{"compound": "Li2CoO3", "space_group": "C2/m", "method": "r²SCANh", "calculated direct gap Eg^dir [eV]": 2.00, "density ρ [g/cm3]": 4.26, "E_hull (compound itself excluded from the hull) [meV/atom]": -13}
{"compound": "Ra4GeTe2", "space_group": "I-42d", "method": "HSE06", "calculated direct gap Eg^dir [eV]": 0.93, "bandgap calculated with spin–orbit coupling (SOC) [eV]": 0.89}
{"compound": "BaSnTe2", "space_group": "R-3m", "method": "r²SCAN+rVV10", "calculated direct gap Eg^dir [eV]": 1.53}
{"compound": "Y11Ga20AsO48", "space_group": "P1", "method": "r²SCANh", "calculated direct gap Eg^dir [eV]": 4.54, "density ρ [g/cm3]": 5.78, "E_hull (compound itself excluded from the hull) [meV/atom]": 25}
{"compound": "Chevrel-phase MgMo3Se4", "space_group": "P-1", "method": "HSE06", "calculated direct gap Eg^dir [eV]": 1.81, "bandgap calculated with spin–orbit coupling (SOC) [eV]": 1.73}
{"compound": "ScAl4N5", "space_group": "R3m", "method": "HSE06", "calculated direct gap Eg^dir [eV]": 4.74, "expt.": "Sc0.20Al0.80N (wurtzite, P63mc): band gap = 5.4 eV (film, optical absorption)"}
{"compound": "V5O8(PO4)3", "space_group": "P4/n", "method": "HSE06", "calculated direct gap Eg^dir [eV]": 2.80, "density ρ [g/cm3]": 3.03, "E_hull (compound itself excluded from the hull) [meV/atom]": 5}
{"compound": "La2Te2O7", "space_group": "Fd-3m", "method": "HSE06", "calculated direct gap Eg^dir [eV]": 2.78, "bandgap calculated with spin–orbit coupling (SOC) [eV]": 2.32}